Computed values

formula; space group; system; method; remark; result; experiment
NiO8Pt3; P-3m1; (0001) in-plane biaxial strain of +2.25%; B3PW91; -; calculated smallest direct gap 2.309 eV; -
C6H6GaIO2; P-1; -; rVV10; -; volume 12.4 Å³ per atom; -
Co2La6Mn; P-31m; -; hybrid DFT (HSE06); doubtful; density of states within about 0.2 eV of the Fermi level 0.714 states/eV per atom; -
Al4As3In2P3; P3m1; -; DFT-PBEsol; -; volume 23.3 Å³ per atom; -
Na2Hg2AsP; P-4m2; -; rMGGAC; -; calculated band gap 0.00 eV; -
Hg2MgSe3; Cc; -; DFT (r2SCAN); -; volume 28.4 Å³ per atom; -
PdTe; Fm-3m; -; PET-OMAD-S (machine-learned potential); -; "shear modulus (Hill average) 28.01 GPa; Young's modulus (Hill average) 77.43 GPa; energy relative to the P63/mmc structure 97.02 meV/atom; Poisson's ratio (Hill average) 0.382"; -
ZnV2O6; C2; -3% uniaxial strain along [100]; PET-OMat-S (machine-learned potential); -; volume 14.0 Å³ per atom; unstrained ZnV2O6 (C2): volume = 11.07 Å³/atom (diffraction)
Pd3Al; Fm-3m; -; PET-MAD-S 1.6 (machine-learned potential); -; energy relative to the Pm-3m structure 43.92 meV/atom; -
Au4In3Sn3; P3m1; -; PET-OMat-S (machine-learned potential); -; formation energy -0.22 eV per atom; -
NaAc2FeSe6; Fm-3m; -; DFT (r2SCAN); -; formation energy -1.21 eV per atom; -
Ag2Cl5In; Cmcm; -; SevenNet-0 (machine-learned potential); -; bulk modulus 18 GPa; -
GaIn3AlN5; R3m; on the lattice of ScIn3AlN5; DFT-PBEsol; -; "shear modulus (Hill average) 64.98 GPa; Young's modulus (Hill average) 166.3 GPa; elastic constant C11 223.2 GPa; elastic constant C12 78.27 GPa; elastic constant C13 63.71 GPa; elastic constant C33 276.2 GPa"; -
AgAsNi2O6; R3; spin-restricted; MS-B86bl; -; density of states within about 0.2 eV of the Fermi level 0.808 states/eV per atom; -
UAsTe; P4/nmm; +1.5% biaxial strain in the (001) plane; DFT (r2SCAN); -; "density of states within about 0.2 eV of the Fermi level 1.088 states/eV per atom; spin polarisation near the Fermi level 84.07 %; largest spin moment on one atom 2.427 μB; energy relative to the unstrained cell 4.536 meV/atom; mean in-plane stress, positive in tension 1.731 GPa"; unstrained UAsTe (I4/mmm): ordered moment = 1.29 μB (for U, neutron diffraction)
CHf2NNb2; P3m1; -; WC; doubtful: it includes the strain energy of another functional's geometry; formation energy -0.88 eV per atom; -
CoFO; P41212; in the unit cell of TiOF; OFR2; -; "density of states within about 0.4 eV of the Fermi level 0.685 states/eV per atom; spin polarisation near the Fermi level 12.06 %; largest spin moment on one atom 1.773 μB"; -
Mo4N4Nb; I4/m; -; hybrid DFT (HSE06); -; calculated band gap 0.00 eV; -
Al3CuTi2W10; Fmm2; -; HISS; -; density of states within about 0.4 eV of the Fermi level 0.557 states/eV per atom; -
B2CaGeO6; R-3; -; DFT-PBEsol; without LO-TO splitting; highest zone-center phonon frequency 1226 cm⁻¹; -
Al2Co5Ni; I4/mmm; -; EAM (force field); -; volume 12.4 Å³ per atom; -
As2In4NP; P-4m2; -; PET-MAD-S 1.6 (machine-learned potential); -; "elastic constant C44 40.96 GPa; Poisson's ratio (Hill average) 0.307; Vickers hardness (empirical estimate) 4.853 GPa; longitudinal speed of sound in a polycrystal 4.511 km/s; transverse speed of sound in a polycrystal 2.382 km/s; elastic Debye temperature 275.0 K"; -
SrNi2O3; Cmmm; -; hybrid DFT (HSE06); doubtful; calculated smallest direct gap 2.460 eV; -
PSb2Sc4Se; P4/mmm; -; hybrid DFT (HSE06); -; "density of states within about 0.2 eV of the Fermi level 0.221 states/eV per atom; shear modulus (Hill average) 52.73 GPa; Young's modulus (Hill average) 130.4 GPa; elastic constant C11 188.8 GPa; elastic constant C12 28.07 GPa; elastic constant C13 30.56 GPa"; -